1. ScCuTe2 (space group P3m1): PBE bulk modulus B0 55 GPa
2. Ti2GeO6 (space group C2, no. 5): MACE-MPA-0 (machine-learned potential) bulk modulus B0 19 GPa
3. Mg4CdHgZn2S8 (space group Cm, no. 8): PET-MAD-S 1.6 (machine-learned potential) bulk modulus B0 62 GPa
4. Mg3ZnF8 (space group Immm, no. 71): SevenNet-l3i5 (machine-learned potential) bulk modulus B0 91 GPa
5. Cd2AlGa3S8 (space group C2, no. 5): SevenNet-0 (machine-learned potential) bulk modulus B0 35 GPa
6. InGaAl4As4Sb2 (space group Cm): PET-OMat-S+D3(BJ) (machine-learned potential) bulk modulus B0 62 GPa
7. YScGa2O6 (space group R3, no. 146): MACE-MPA-0 (machine-learned potential) bulk modulus B0 162 GPa
8. MnFeGaBi (space group Pmn21, no. 31): MACE-MPA-0 (machine-learned potential) bulk modulus B0 58 GPa
9. LaYO2I2 (space group Imma, no. 74): PBE+D3(BJ) bulk modulus B0 34 GPa
10. CoNiAl (space group P3m1, no. 156): EAM (force field) bulk modulus B0 186 GPa
11. HfZrN2 (space group P-6m2): PET-OMAD-S (machine-learned potential) bulk modulus B0 235 GPa
12. TaMoC2 (space group P-6m2): PET-OMAD-S (machine-learned potential) bulk modulus B0 299 GPa
13. YHf2B6 (space group R-3m, no. 166): PET-OMAD-S (machine-learned potential) bulk modulus B0 208 GPa
14. TaWMo2 (space group P2/m, no. 10): PBE bulk modulus B0 256 GPa
15. Ba2ZrTiO6 (space group P4/mmm, no. 123): MACE-MPA-0 (machine-learned potential) bulk modulus B0 155 GPa
16. Cd2In3GaS8 (space group C2, no. 5): PET-MAD-S 1.6 (machine-learned potential) bulk modulus B0 35 GPa
17. W2Mo2Se7Te (space group Pm): MACE-MPA-0+D3(BJ) (machine-learned potential) bulk modulus B0 55 GPa
18. Cd4Se2STe (space group Pmm2): PET-OMat-S (machine-learned potential) bulk modulus B0 43 GPa
19. Sn4SiC4Ge (space group I-4): PET-OMat-S+D3(BJ) (machine-learned potential) bulk modulus B0 113 GPa
20. chalcopyrite copper aluminum selenide: r2SCAN bulk modulus B0 72 GPa [observed: bulk modulus 84 GPa (chalcopyrite)]
21. InAlP2 (space group Cm): GFN1-xTB (tight binding) bulk modulus B0 69 GPa
22. VMnSi4 (space group C2/m, no. 12): MACE-MPA-0 (machine-learned potential) bulk modulus B0 194 GPa
23. MgZnGa4O8 (space group F-43m, no. 216): PBE bulk modulus B0 165 GPa
24. Sc2O3 (space group R-3c): r2SCAN bulk modulus B0 190 GPa [observed: Sc2O3 (Ia-3): bulk modulus 189 GPa (powder, equation of state)]
25. zinc silicon nitride (space group P21/c, no. 14): PET-MAD-S 1.6 (machine-learned potential) bulk modulus B0 182 GPa
26. Sn2SiGe3 (space group Cm): PBEsol bulk modulus B0 61 GPa
27. ScZnInO4 (space group R3m): SevenNet-l3i5+D3(BJ) (machine-learned potential) bulk modulus B0 145 GPa
28. ZnCd3S3Se (space group Cm): Stillinger-Weber (force field) bulk modulus B0 64 GPa
29. ZnGe2O5 (space group Cmcm): PBE bulk modulus B0 166 GPa
30. ZrSiC2 (space group P63mc, no. 186): SevenNet-0 (machine-learned potential) bulk modulus B0 183 GPa
31. Co6Pd (space group C2/m, no. 12): MEAM (force field) bulk modulus B0 235 GPa
32. W2CSi (space group P-6m2): PBEsol bulk modulus B0 301 GPa